Calculations on Si on the Ga site in MnGa$_{2}$SbO$_{8}$ (Cmmm, No. 65) (1-in-4 replacement) with r²SCAN yield a spin polarisation in the vicinity of the Fermi level of 54.27 %, a M$_{tot}$ per cell of 5.111 Bohr magnetons and a largest on-site spin moment of 2.579 Bohr magnetons.

Calculations on Sb on the Pb site in inverse perovskite Ba$_{3}$PbO (1-in-7 replacement) with r²SCAN yield a lattice parameter a of 5.475 Å, a mean dopant–neighbour distance over the 12 closest atoms of 3.883 Å and a relative change in volume per atom of -0.581 %.

With r²SCAN, we obtain for Fe$_{5}$Sb$_{3}$As (Imm2, No. 44) a magnetic moment per atom of 1.32 Bohr magnetons per atom.

Calculations on a neutral Hg interstitial in Hg2Zn5Se2Te5 (P1) (28-atom cell) with r²SCAN yield a calculated max. energy gap near E$_{F}$ of 0.646 eV and a calculated highest occupied to lowest unoccupied eigenvalue gap of 0.646 eV.

With PBEsol, we obtain for the (110) facet of Hf$_{3}$TaFe$_{4}$ (P4/mmm, No. 123) (film thickness 8.7 Å) a surface energy per unit area of 2.42 J/m².

With HSE06, we obtain for the (100) facet of KCd$_{2}$F$_{5}$ (Immm, No. 71) (film thickness 7.0 Å) a calculated E$_{g}$^dir of 5.404 eV.

With r2SCAN-L, we obtain for a neutral interstitial B atom in Ta$_{5}$NbC$_{6}$ (P-3m1, No. 164) (supercell size: 48 atoms) an electronic DOS in a window of about ±0.4 eV centered on the Fermi energy of 0.309 states/eV per atom.

Calculations on the (110) facet of YAlSi (I4$_{1}$md, No. 109) (film thickness 7.2 Å) with r²SCAN yield a surface energy per unit area of 1.20 J/m².

With HSE12, we obtain for a neutral Ga-on-Al antisite (site 3 of 3) in Ga$_{3}$Al$_{3}$As$_{4}$Sb$_{2}$ (P3m1, No. 156) (supercell size: 48 atoms) a calculated max. energy gap near E$_{F}$ of 0.771 eV and a calculated highest occupied to lowest unoccupied eigenvalue gap of 0.771 eV.

When YTiGe (I4/mmm) is measured, the volume is 20.85 Å³/atom (diffraction). With SevenNet-0 (machine-learned potential), we obtain for YTiGe (I4/mmm, No. 139) an average volume per atom of 21.3 A^3/atom.

With PBEsol, we obtain for a neutral Y-on-Mg antisite in MgY$_{3}$Zn$_{4}$ (R-3m, No. 166) (32-atom simulation cell, with respect to the elemental phases) a defect formation enthalpy ΔH$_{f}$ of -0.03 eV.

With r2SCAN+rVV10, we obtain for Cr on the Sb site in famatinite Cu$_{3}$SbS$_{4}$ (I-42m, No. 121) (1-in-4 replacement) an electronic DOS in a window of about ±0.4 eV centered on the Fermi energy of 0.396 states/eV per atom, a spin polarisation in the vicinity of the Fermi level of 10.43 %, a M$_{tot}$ per cell of 1.702 Bohr magnetons and a largest on-site spin moment of 2.253 Bohr magnetons.

Calculations on Sn2Te (P21/m) with LDA yield an electronic DOS in a window of about ±0.4 eV centered on the Fermi energy of 0.226 states/eV per atom.

With AM05, we obtain for a (0001) film of Fe (about 8 Å thick, with Ni for the outermost Fe) a vacuum work function of 4.62 eV.

With r²SCAN, we obtain for Sc$_{3}$MnS$_{6}$ (R3, No. 146) an electronic DOS in a window of about ±0.4 eV centered on the Fermi energy of 0.255 states/eV per atom, a spin polarisation in the vicinity of the Fermi level of 98.35 % and a largest on-site spin moment of 3.920 Bohr magnetons.

With HSE06, we obtain for Sr$_{2}$AuCu (P2$_{1}$/m, No. 11) an electronic DOS in a window of about ±0.4 eV centered on the Fermi energy of 0.456 states/eV per atom.

Calculations on Ge on the P site (site 1 of 2) in MgSb$_{2}$P$_{2}$O$_{10}$ (P1, No. 1) (1-in-6 replacement) with r²SCAN yield a calculated max. energy gap near E$_{F}$ of 1.335 eV and a calculated highest occupied to lowest unoccupied eigenvalue gap of 0.513 eV.

With HSE06, we obtain for the (110) surface of NaBaHgBi (F-43m) (11.3 Å film) an ionisation energy of 3.45 eV.

With LDA, we obtain for a neutral Te-on-As antisite (site 2 of 2) in La6BiAs3Te2 (P-1) (36-atom cell) an electronic DOS in a window of about ±0.4 eV centered on the Fermi energy of 0.378 states/eV per atom.

With HSE06, we obtain for Ga on the B site in HfB$_{12}$ (Fm-3m, No. 225) (8.33% Ga doping) an electronic DOS in a window of about ±0.4 eV centered on the Fermi energy of 0.103 states/eV per atom.

With rVV10, we obtain for a neutral missing Br atom (site 1 of 3) in ZrIBr$_{2}$ (Amm2, No. 38) (32-atom simulation cell, with respect to the elemental phases) a defect formation enthalpy ΔH$_{f}$ of 3.84 eV.

With HSE03, we obtain for the (110) facet of Fe$_{5}$PtPd$_{3}$Ni (P4mm, No. 99) (film thickness 7.5 Å) a magnetic moment per atom of 1.86 Bohr magnetons per atom.

With MACE-MPA-0 (machine-learned potential), we obtain for a neutral native Hf interstitial in Hf$_{5}$Ga$_{2}$N$_{3}$ (R-3m, No. 166) (40-atom simulation cell, with respect to the elemental phases) a defect formation enthalpy ΔH$_{f}$ of 1.27 eV.

With AM05, we obtain for a neutral Ga-on-In antisite (site 1 of 2) in In$_{2}$GaAs$_{3}$ (P2$_{1}$, No. 4) (24-atom simulation cell, with respect to the elemental phases) (remark: doubtful: it includes the strain energy of another functional's geometry) a defect formation enthalpy ΔH$_{f}$ of -0.10 eV.

Calculations on the (110) facet of Sc$_{5}$Ag$_{4}$In (P4/mmm, No. 123) (film thickness 7.2 Å) with HSE06 (remark: doubtful: it includes the strain energy of another functional's geometry) yield a surface energy per unit area of 1.23 J/m².

With PBEsol, we obtain for a neutral missing Np atom in NpPd$_{3}$ (Pm-3m, No. 221) (supercell size: 32 atoms) a mean radial displacement of the defect's first coordination shell (positive outward) of -0.045 Å and a maximum change in position of a host atom of 0.045 Å.

Calculations on the (110) facet of La$_{3}$AuS$_{6}$ (P-1, No. 2) (film thickness 7.1 Å) with PBEsol yield an ionisation energy of 5.41 eV.

With r2SCAN+SOC, we obtain for Se on the Te site in Zr$_{6}$CuTe$_{2}$ (P31m, No. 157) (1-in-12 replacement) an electronic DOS in a window of about ±0.4 eV centered on the Fermi energy of 0.610 states/eV per atom.

With HSE06, we obtain for Zn on the Al site in CoNi$_{3}$Al$_{4}$ (Cmmm, No. 65) (4.17% Zn doping) an electronic DOS in a window of about ±0.4 eV centered on the Fermi energy of 0.223 states/eV per atom, a spin polarisation in the vicinity of the Fermi level of -0.09 % and a largest on-site spin moment of 1.465 Bohr magnetons.

With r²SCAN, we obtain for BaCaCdAsBi (Cmc2$_{1}$, No. 36) an average volume per atom of 31.8 A^3/atom.

Calculations on the (001) surface of SrGeSe3 (C2/m) (14.1 Å film) with PBEsol yield a calculated E$_{g}$^dir of 1.455 eV.

Calculations on the (11-20) facet of Sc$_{2}$PAs (P6$_{3}$/mmc, No. 194) (film thickness 9.4 Å) with r²SCAN yield a mean nearest-neighbour distance of 2.608 Å, a slab thickness between the outermost nuclei of 7.772 Å and a min. internuclear distance of 2.559 Å.